Computed values

1. SrGa2B2O7 (R32): HSE06 hybrid DFT calculated band-gap energy 5.71 eV
2. monoclinic ordered HgS$_{0.75}$Te$_{0.125}$Se$_{0.125}$ (Pm, No. 6): HSE06 hybrid DFT cell volume per atom 27.4 Å³ per atom
3. cubic InCu$_{4}$Sc (F$\bar{4}$3m, No. 216): DFT (PBEsol) cell volume per atom 14.1 Å³ per atom
4. Cs2SnBrI3 (Immm): r2SCAN meta-GGA cell volume per atom 49.7 Å³ per atom
5. Sc4Y3N7 (R3m): DFT (PBEsol) ΔH$_{f}$ -1.92 eV/atom
6. B2 RuTi (Pm$\bar{3}$m, No. 221): r2SCAN meta-GGA cell volume per atom 14.5 Å³ per atom [experiment: volume = 14.42 Å³/atom (diffraction)]
7. Pb5Se4Te (R3m): r2SCAN meta-GGA (remark: without LO-TO splitting) highest Γ-point phonon frequency 172 cm-1
8. cubic ordered Ga$_{0.25}$Al$_{0.75}$As (P$\bar{4}$3m, No. 215), (001) plane strained biaxially by +1.5%: r2SCAN meta-GGA wavenumber of the lowest-lying optical phonon at the Brillouin zone centre (negative if imaginary) 86.18 cm-1, Tr(κ$_{L}$)/3 at 300 K 45.48 W/(m·K), lattice contribution to the thermal conductivity normal to the c axis at 300 K 45.45 W/(m·K), lattice thermal conductivity in the c direction at 300 K 45.53 W/(m·K), average κ$_{L}$ at 300 K (isotopically pure) 46.26 W/(m·K)
9. vacancy-ordered double perovskite HfCs$_{2}$Br$_{6}$: HSE06 hybrid DFT density 4.450 g/cm³, mean nearest-neighbor separation 2.903 Å, unit-cell parameter a 11.13 Å, mean first-shell distance at the Br site 2.608 Å [experiment: a = 10.91 Å (K2PtCl6 type)]
10. hexagonal Au$_{5}$Se (P$\bar{6}$2m, No. 189): MS2 (remark: doubtful: it includes the strain energy of another functional's geometry) ΔH$_{f}$ 0.16 eV/atom
11. trigonal Ga$_{3}$N$_{2}$As (P3m1, No. 156): DFT (PBEsol) calculated band-gap energy 0.00 eV
12. orthorhombic MoTa (Cmmm, No. 65): DFT (PBEsol) D(E) averaged from about 0.2 eV below to about 0.2 eV above E$_{F}$ 0.691 states/eV per atom, ⟨v$_{F}$⟩ 6.854 10⁵ m/s, Hill shear modulus 85.55 GPa, E$_{Hill}$ 229.9 GPa, isotropic Poisson ratio (VRH) 0.344, v$_{L}$ (polycrystal) 5.057 km s⁻¹